Calculated properties

Calculations on Sn₃Ca₄O₁₀ [I4/mmm] with HSE yield a formation energy from the elements of -2.29 eV per atom.
With MACE-MPA-0 (machine-learned potential), we obtain for Ga₂CuPt₂MnTi₂ [P4̄m2] a lowest zone-center optical phonon frequency (negative if imaginary) of 69.34 1/cm.
With r²SCAN, we obtain for orthorhombic PbCsBr₃ [Pnma] a lattice parameter a of 9.851 Å, a unit-cell edge length b of 4.610 Å, a cell parameter along the c axis of 16.94 Å, a ρ of 5.006 g/cm^3, an average nearest-neighbor distance of 3.117 Å and a shortest center-to-vertex distance in the Pb coordination polyhedron of 2.867 Å. Experimentally, it has a = 8.258 Å (powder XRD, on the paper's own axes) and a density of 4.86 g/cm³ (orthorhombic).
With PET-OMat-S (machine-learned potential), we obtain for In₂La₂ZnMg [Cmme] an arithmetic mean of the Voigt and Reuss shear moduli of 16.75 GPa, a Hill Young's modulus E_H of 44.51 GPa, a max. Γ phonon freq. (computed cell) of 255.9 1/cm, an energy per atom referenced to the Immm atomic arrangement of 9.253 meV/atom, a Poisson's ratio (Voigt–Reuss–Hill average) of 0.329 and an isotropic aggregate V_P of 3.336 km/s.
Calculations on Zn₂Cd₃MgSe₆ [P3m1] with HSE yield a formation energy from the elements of -0.89 eV per atom.
Calculations on Sn₂TaSc₃ [P3̄m1] with GGA-PBEsol yield a V/N of 20.5 Å3/atom.
With PET-OMat-S (machine-learned potential), we obtain for Ir₂NiGe₂ [P4/mbm] (under 5 GPa pressure) a V/N of 14.4 Å3/atom.
With MACE-MPA-0 (machine-learned potential), we obtain for AuMnS2 [C2/c] a formation energy from the elements of -0.38 eV per atom.
With r²SCAN, we obtain for rock-salt InP ([110] axis strained uniaxially by +2.4%) a DOS near E_F (about ±0.2 eV) of 0.511 states/eV per atom, an average Fermi velocity of 6.845 10⁵ m/s and a σ (uniaxial, tension positive) of 2.613 GPa.
With MACE-MPA-0 (machine-learned potential), we obtain for FePdNi2N [P4/mmm] (remark: without LO-TO splitting) a highest-frequency Γ mode without LO–TO splitting of 474 1/cm.
Calculations on Ga₅InP₂Sb₄ [P3m1] (+0.75% (0001) biaxial strain) with SOGGA yield a V/N of 26.5 Å3/atom.
With MS-PBEl, we obtain for WHfSi₂C₄ [P3m1] (ordered P3m1 structure with 10% unlike-atom pairs) a DOS near E_F (about ±0.4 eV) of 0.253 states/eV per atom and a relative energy taking the P3m1 atomic ordering with 20% unlike-species pairs as zero of -20.93 meV/atom.
With SCAN, we obtain for Ga₂InScN₄ [P4/mmm] a V/N of 10.9 Å3/atom.
Calculations on CuSc₂Ge₃ [P6̄m2] with N12 yield a V/N of 16.5 Å3/atom.
Calculations on bcc SF₆ [Im3̄m] (under 6 GPa pressure) with rev-vdW-DF2 yield a V/N of 11.4 Å3/atom. When SF6 (C2/m) at ambient pressure is measured, the volume is 12.64 Å³/atom (diffraction).
With PET-MAD-S 1.6 (machine-learned potential), we obtain for WAlInO₆ [P3̄1c] (remark: without LO-TO splitting) a highest-frequency Γ mode without LO–TO splitting of 820 1/cm.
Calculations on GeSi₂O₆ [C222] (-1.6% (001) biaxial strain) with rigid-ion Morse (force field) yield a V/N of 14.7 Å3/atom.
With LAK, we obtain for Pt₈Nb₃Zr [Immm] (remark: doubtful: it includes the strain energy of another functional's geometry) a formation energy from the elements of -0.84 eV per atom.
With vdW-DF-cx, we obtain for Ruddlesden-Popper TiSr₂O₄ (+1.5% (001) biaxial strain) a calculated band-gap energy of 1.91 eV. In experiments on TiSr2O4 (I4/mmm), the optical gap is 3.46 eV (from a Tauc plot for an indirect gap, at an unstated temperature, by diffuse reflectance, on a powder).
With GGA-PBEsol, we obtain for Ir₄La₂GeSi₃ [P4̄m2] (-2.4% (001) biaxial strain) a V/N of 17.2 Å3/atom.
Calculations on SbTeSe₄ [C2] with DFT-LDA yield a DOS near E_F (about ±0.4 eV) of 0.358 states/eV per atom.
Calculations on Fe3CoSi4 [R3] with HSE yield a net spin moment of 0.60 μ_B/atom.
With GGA-PBEsol, we obtain for Bi₄Ca₄O₈IBr₃ [Cm] (-0.5% (010) biaxial strain) a strain energy per atom of 0.429 meV/atom and an avg. in-plane stress (+ = tension) of -0.491 GPa.
Calculations on CoV₄Nb [F4̄3m] with GAM (remark: doubtful) yield a V/N of 14.4 Å3/atom.
With GGA-PBEsol, we obtain for ScCaSb₂ [I4/mmm] (+1.2% (001) biaxial strain) a V/N of 27.5 Å3/atom.
Calculations on Nb₂Ta₄C₃ [P3m1] with HSE yield a lowest zone-center optical phonon frequency (negative if imaginary) of 62.61 1/cm.
With r²SCAN, we obtain for SnKCs₂OF₅ [I4mm] a V/N of 19.6 Å3/atom.
Calculations on Sn₆Cu₃Ag₂Pd [P3m1] with GGA-PBEsol yield a formation energy from the elements of -0.13 eV per atom.
With HSE, we obtain for MgTaAg6 [P4/mmm] a calculated band-gap energy of 0.00 eV.
With GGA-PBEsol, we obtain for Sc6Co3AsP2 [C2] a DOS near E_F (about ±0.4 eV) of 0.718 states/eV per atom.
With WC, we obtain for B2 MnNi (+2% axial strain along [001] at fixed cross-section) a DOS near E_F (about ±0.2 eV) of 0.782 states/eV per atom, an average Fermi velocity of 3.248 10⁵ m/s, an electron spin polarization in an energy window around E_F of -63.63 % and a largest single-site spin moment (m_max) of 3.356 μB.
With GGA-PBEsol, we obtain for BiAgCa₂Se₄ [P2/m] a formation energy from the elements of -1.06 eV per atom.